{"compound": "GaP (gallium monophosphide)", "method": "r2SCAN+D4", "B_0 [GPa]": 90, "measured": "bulk modulus = 88.7 GPa (zincblende)"}
{"compound": "monoclinic Pb₂O₃ (dilead trioxide)", "space_group": "P2₁/c", "system": "geometry optimized with r2SCAN", "method": "G₀W₀@PBE", "calculated electronic band gap [eV]": 2.00}
{"compound": "MnP-type chromium monoarsenide", "method": "SCAN", "isotropic modulus of rigidity [GPa]": 71.2, "polycrystalline Young's modulus E [GPa]": 175, "ν (polycrystalline)": 0.228, "c11 [GPa]": 192, "c12 [GPa]": 73.4, "c13 [GPa]": 72.5}
{"compound": "CoS2", "space_group": "Pa-3", "method": "vdW-DF2", "isotropic modulus of rigidity [GPa]": 41.4, "polycrystalline Young's modulus E [GPa]": 107, "ν (polycrystalline)": 0.296, "c11 [GPa]": 124, "c12 [GPa]": 69.5, "c13 [GPa]": 69.5}
{"compound": "CaMn₂O₄ marokite", "method": "optB88-vdW", "formation energy per atom [eV per atom]": -2.40}
{"compound": "CsCl-type caesium bromide", "space_group": "Pm3̄m", "method": "r2SCAN+rVV10, at 300 K with vibrations", "volume per atom [Å^3/atom]": 40.1}
{"compound": "tetragonal Cr₅Si₃", "space_group": "I4/mcm", "method": "vdW-DF2", "formation energy per atom [eV per atom]": -0.04, "measured": "formation enthalpy = -64 kcal/mol, or -0.347 eV/atom (298 K)"}
{"compound": "D019 lanthanum trialuminide", "method": "HSE", "volume per atom [Å^3/atom]": 22.1}
{"compound": "alpha-tristrontium phosphate", "space_group": "R3̄m", "method": "GGA-PBEsol", "volume per atom [Å^3/atom]": 12.6, "measured": "volume = 12.76 Å³/atom (300 K, diffraction)"}
{"compound": "orthorhombic BiTaO₄ (bismuth orthotantalate)", "space_group": "Pnna", "system": "geometry optimized with r2SCAN", "method": "TASK", "calculated minimum direct energy gap [eV]": 4.36, "measured": "BiTaO4 (P-1): band gap = 3.06 eV (powder, UV-vis diffuse reflectance)"}
{"compound": "monoclinic Ba(IO₃)₂·H₂O", "space_group": "C2/c", "method": "optB86b-vdW", "lattice constant a [Å]": 13.161, "unit-cell parameter b [Å]": 7.913, "lattice parameter c [Å]": 9.060, "angle between the a and c axes [deg]": 131.66, "measured": "b = 7.981 Å (single crystal, 295 K, single-crystal X-ray diffraction, on the paper's own axes)"}
{"compound": "orthorhombic lanthanum rhodium oxide", "method": "PBE0", "lattice constant a [Å]": 5.709, "unit-cell parameter b [Å]": 7.873, "lattice parameter c [Å]": 5.503, "measured": "a = 5.7, b = 7.897, c = 5.524 Å (294 K, diffraction, on the paper's own axes)"}
{"compound": "calcite-type cadmium(II) carbonate", "method": "r2SCAN+rVV10", "volume per atom [Å^3/atom]": 11.3, "measured": "volume = 11.39 Å³/atom (diffraction)"}
{"compound": "rock-salt lead monotelluride", "space_group": "Fm3̄m", "system": "structure from r2SCAN with the rVV10 vdW correction", "method": "AFQMC, under hydrostatic pressure", "remark": "in a supercell of 8 atoms, carried to the infinite crystal by the RPA", "B_0 [GPa]": 46, "measured": "bulk modulus = 39.8 GPa"}
{"compound": "NbNi3", "space_group": "Pmmn", "method": "rev-vdW-DF2", "formation energy per atom [eV per atom]": -0.33, "measured": "formation enthalpy = -130 kJ/mol (give or take 0.049, by calorimetry)"}
{"compound": "rock-salt rubidium bromide", "system": "structure from r2SCAN with the rVV10 vdW correction", "method": "PBE0", "calculated electronic band gap [eV]": 6.25, "measured": "band gap = 7.2 eV (rock salt, mostly low-temperature values)"}